First-principles data

[DFT (LDA)] NbSeTe, sheet (remark: without LO-TO splitting): highest zone-center phonon = 282 cm-1
[PBE+D3(BJ)] rutile SnO2 (space group P42/mnm) (remark: without LO-TO splitting): highest zone-center phonon = 705 cm-1 [expt.: highest zone-centre phonon = 779.2 cm⁻¹ (rutile, powder, Raman)]
[SevenNet-l3i5 (machine-learned potential)] Mo2Al (space group Fm-3m) (remark: without LO-TO splitting): highest zone-center phonon = 365 cm-1
[SevenNet-l3i5 (machine-learned potential)] TiNbVN3 (space group Imm2) (remark: without LO-TO splitting): highest zone-center phonon = 575 cm-1
[MACE-MPA-0 (machine-learned potential)] Ba2CaTi3O9 (space group Cmm2) (remark: without LO-TO splitting): highest zone-center phonon = 765 cm-1
[MACE-MPA-0 (machine-learned potential)] PtCoSi4 (space group R-3m) (remark: without LO-TO splitting): highest zone-center phonon = 357 cm-1
[DFT-PBEsol] tetragonal barium titanium oxide (space group P4mm), uniaxial ε_[001] = +1%, ε_⊥ = 0 (remark: without LO-TO splitting): highest zone-center phonon = 535 cm-1 [expt.: unstrained BaTiO3 (P4mm): highest zone-centre phonon = 519 cm⁻¹ (polycrystal, Raman)]
[r2SCAN+D3(BJ)] layered alpha-lithium metaaluminate (remark: doubtful; without LO-TO splitting): highest zone-center phonon = 752 cm-1
[MACE-MPA-0 (machine-learned potential)] Mg4GeSiO8 (space group F-43m) (remark: without LO-TO splitting): highest zone-center phonon = 745 cm-1
[DFT-PBE] sodium iron arsenide (NaFeAs) (space group P4/nmm), ε_[001] = -1%, uniaxial (remark: doubtful; without LO-TO splitting): highest zone-center phonon = 297 cm-1 [expt.: unstrained NaFeAs (P4/nmm): highest zone-centre phonon = 281 cm⁻¹ (single crystal, polarised Raman scattering)]
[SevenNet-l3i5 (machine-learned potential)] BiGaO3 (space group Imma) (remark: without LO-TO splitting): highest zone-center phonon = 631 cm-1
[DFT-PBE] tantalum tetratelluride (TaTe4) (space group P4/mcc) (remark: without LO-TO splitting): highest zone-center phonon = 174 cm-1
[MACE-MPA-0 (machine-learned potential)] Pb3Ti2SnO9 (space group Cm) (remark: without LO-TO splitting): highest zone-center phonon = 757 cm-1
[PET-MAD-S 1.6+D3(BJ) (machine-learned potential)] WCrS2Se2 (space group P3m1), -2% (0001) biaxial strain (remark: without LO-TO splitting): highest zone-center phonon = 463 cm-1
[PET-OMat-S (machine-learned potential)] NbVSi2 (space group Cmmm) (remark: without LO-TO splitting): highest zone-center phonon = 399 cm-1
[DFT-PBE] rock-salt HfN (space group Fm-3m), -1.6% biaxial strain in the (001) plane (remark: without LO-TO splitting): highest zone-center phonon = 534 cm-1
[MACE-MPA-0 (machine-learned potential)] rock salt yttrium monoselenide (space group Fm-3m), -1% (001) biaxial strain (remark: without LO-TO splitting): highest zone-center phonon = 182 cm-1
[PET-OMat-S+D3(BJ) (machine-learned potential)] ordered Mg0.5Zn0.5O (space group Pmc21) (remark: without LO-TO splitting): highest zone-center phonon = 554 cm-1
[PET-MAD-S 1.6 (machine-learned potential)] TaHfSi2 (space group P21/m) (remark: without LO-TO splitting): highest zone-center phonon = 448 cm-1
[DFT-r2SCAN] CdHg3STe3 (space group Pmm2) (remark: without LO-TO splitting): highest zone-center phonon = 228 cm-1
[DFT-PBEsol] ScInGaN3 (space group P3m1) (remark: without LO-TO splitting): highest zone-center phonon = 617 cm-1
[MEAM (force field)] TiNiAl2 (space group I4/mmm), uniaxial ε_[001] = +4.5%, ε_⊥ = 0 (remark: doubtful: it relaxed to a cell whose proportions differ from the given one's by over 8%; without LO-TO splitting): highest zone-center phonon = 362 cm-1
[DFT-PBEsol] K2NaAlF6 (space group Fm-3m), -1% biaxial strain in the (111) plane (remark: without LO-TO splitting): highest zone-center phonon = 582 cm-1 [expt.: unstrained K2NaAlF6 (Fm-3m): highest zone-centre phonon = 590 cm⁻¹ (infrared band)]
[Stillinger-Weber (force field)] Zn3HgSeSTe2 (space group P3m1) (remark: without LO-TO splitting): highest zone-center phonon = 411 cm-1
[DFT-PBEsol] TaNb3 (space group Fm-3m), on the lattice of TaW3 (remark: without LO-TO splitting): highest zone-center phonon = 246 cm-1
[DFT (LDA)] carbon (C) (space group R-3m), -0.8% (0001) biaxial strain (remark: without LO-TO splitting): highest zone-center phonon = 1660 cm-1 [expt.: unstrained C (diamond, Fd-3m): highest zone-centre phonon = 1332 cm⁻¹ (single crystal, T2g, Raman)]
[PET-OMat-S (machine-learned potential)] HfW5N6 (space group P-6m2) (remark: without LO-TO splitting): highest zone-center phonon = 616 cm-1
[MACE-MPA-0+D3(BJ) (machine-learned potential)] Pb2ZrTiO6 (space group Pmm2) (remark: without LO-TO splitting): highest zone-center phonon = 702 cm-1
[SevenNet-0 (machine-learned potential)] KVS2 (space group R3m) (remark: without LO-TO splitting): highest zone-center phonon = 298 cm-1
[MACE-MPA-0+D3(BJ) (machine-learned potential)] Al4SbAs3 (space group P-43m) (remark: without LO-TO splitting): highest zone-center phonon = 338 cm-1
[DFT-PBE] nickeline (NiAs) (space group P63/mmc), at 10 GPa (remark: without LO-TO splitting): highest zone-center phonon = 330 cm-1
[SevenNet-0+D3(BJ) (machine-learned potential)] TlNaF2 (space group R-3m) (remark: without LO-TO splitting): highest zone-center phonon = 266 cm-1